Calculated properties

CuO (#131), F substitutional on O, 1-in-16 replacement by DFT (r2SCAN) → mean density of states in a window of roughly ±0.4 eV centred on EF 0.592 states/eV per atom
TaTi3Si4 (Pmmm), Nb substituting for Ta, 1 in 4 by DFT (LDA) → mean density of states in a window of roughly ±0.4 eV centred on EF 0.589 states/eV per atom
2H-BaCoO3 (#194) by DFT-PBEsol → mean density of states in a window of roughly ±0.4 eV centred on EF 0.447 states/eV per atom, spin polarization near the Fermi level -71.98 %, largest single-site spin moment (m_max) 0.773 Bohr magnetons [observed: ordered moment = 0.53 μB (hexagonal, chains of face-sharing CoO6 octahedra, for Co, neutron powder diffraction)]
SiC (#44) by DFT-PBE → mean density of states in a window of roughly ±0.4 eV centred on EF 0.199 states/eV per atom
CuZnSe2 (#160) by PW91 → mean density of states in a window of roughly ±0.4 eV centred on EF 0.482 states/eV per atom
TiCoGe2Si2 (#160), neutral antisite Co on the Ti sublattice, simulation box of 24 atoms by MS2 → mean density of states in a window of roughly ±0.4 eV centred on EF 0.406 states/eV per atom
HfZrTi2N4 (I4/mmm), Pb substituting for Hf, 1 in 4 by DFT (r2SCAN) → mean density of states in a window of roughly ±0.4 eV centred on EF 0.381 states/eV per atom
BC2As (#25), at a (100) biaxial strain of +1% by DFT-PBEsol → mean density of states in a window of roughly ±0.4 eV centred on EF 0.033 states/eV per atom